Simulation summary

crystal; symmetry; case; experiment; functional; remark; result
trigonal BaSi2; #164; -1.6% uniaxial strain along [11-20]; -; vdW-DF-C09; -; "density of states N(E) averaged over approximately EF ± 0.2 eV 0.321 states/eV per atom; ⟨vF⟩ 5.853 10⁵ m/s; elastic strain energy 1.690 meV atom⁻¹; uniaxial tensile stress (negative in compression) -1.433 GPa"
Fr2NaLiSe2; #115; +3% uniaxial strain along [100]; -; sX-LDA; -; "calculated minimum direct band gap 2.225 eV; median photon energy hν for optical transitions 5.730 eV"
NiAuCuIn; #216; -; -; DFT-r2SCAN; -; calculated E_gap 0.00 eV
Au7Ni2; #162; -0.5% uniaxial strain along [1-100]; -; DFT-r2SCAN; -; calculated E_gap 0.00 eV
Pd2BiSbAs2; #4; -; -; PET-OMat-S (machine-learned potential); -; cell volume per atom 21.8 Å3/atom
Sc3CoGa3Ge2; #189; +1.5% uniaxial strain along [1-100], other dimensions held; -; AM05; -; density of states N(E) averaged over approximately EF ± 0.2 eV 0.333 states/eV per atom
Ga6N3P2As; #25; -; -; DFT-r2SCAN; -; "theoretical density 5.251 g cm⁻³; mean nearest-neighbor separation 2.131 angstrom; cell length a 3.573 angstrom; lattice constant b 3.575 angstrom; unit-cell parameter c 14.78 angstrom; first-shell ⟨d⟩ at the Ga site 2.360 angstrom"
delafossite YCuO2; #166; +1% biaxial strain in the (0001) plane; -; DFT-HSE06; -; conduction-band effective mass 0.67 m_e
C4H11NO2; #14; at 3 GPa; C4H11NO2 (P21/c) at ambient pressure: volume 7.95 Å³/atom (200 K, diffraction); rVV10; -; cell volume per atom 6.6 Å3/atom
NaLaZr2O6; P4/mmm; -; -; DFT-r2SCAN; doubtful; conduction-band effective mass 0.62 m_e
MnAl6; Cmcm; -2.25% uniaxial strain along [001], other dimensions held; -; PBEsol+DMFT; -; "largest persistent d-electron local moment in the paramagnet 0.256 Bohr magnetons; largest instantaneous d-shell moment m_inst 1.871 Bohr magnetons; ratio of the quasiparticle effective mass to the band mass 1.194"
ScNbO4; Cmmm; +0.8% uniaxial strain along [100]; -; DFT-PBEsol; -; "softest optical mode frequency at q = 0 (negative if unstable) -99.73 cm^-1; average electronic part of the relative permittivity 5.837; long-wavelength refractive index n∞ averaged over polarisation directions 2.416"
Fe2CrCSn; #123; -1% biaxial strain in the (001) plane; -; DFT-PBEsol; doubtful; "magnetocrystalline anisotropy K per atom (K > 0 for an easy axis) -0.042 meV atom⁻¹; MAE density (easy axis if positive) -0.595 MJ/m³"
Cd2CoC10N4O8H14Cl4; #2; -; -; DFT-r2SCAN; -; Debye temperature from elastic constants 269.0 K
Ag2BiSbS2Cl4; #38; -; -; HSE06+D3; -; "onset of the high-absorption region (α ≥ 10/μm) 3.372 eV; reflectance at 589 nm 19.55 %; refractive index at 589 nm 2.585; extinction coefficient at 589 nm 0.014; refractive index at 193 nm 1.859; extinction coefficient at 193 nm 1.718"
Mn2Zr2CSn2; #139; -; -; MS0; -; "density of states N(E) averaged over approximately EF ± 0.2 eV 0.419 states/eV per atom; spin polarization P close to the Fermi level -8.66 %; maximum atom-resolved spin moment 3.223 Bohr magnetons"
Nb3Ir3Ge2Si; #189; -; -; DFT-PBEsol; -; calculated E_gap 0.00 eV
In5GaAs2Sb4; #6; -; -; DFT-HSE06; doubtful: it includes the strain energy of another functional's geometry; ΔEf -0.02 eV/atom
CeIrCoSi2; C2; -; -; DFT-PBEsol; doubtful; density of states N(E) averaged over approximately EF ± 0.4 eV 1.608 states/eV per atom
vacancy-ordered double perovskite Rb2PtCl6; -; +1% biaxial strain in the (001) plane; -; MS-PBEl; -; calculated minimum direct band gap 2.211 eV
Cs2KIrO6; #225; -; -; DFT (LDA); doubtful; hole conductivity effective mass (directional harmonic mean) 4.870 m_e
Ta2V4FeIr; #6; -; -; DFT-r2SCAN; -; ΔEf -0.24 eV/atom
ZnIn2GeAs4; #121; -; -; PBEsol0; -; calculated minimum direct band gap 1.316 eV
NaHSe; Ama2; -; -; N12; -; conduction-band effective mass 0.32 m_e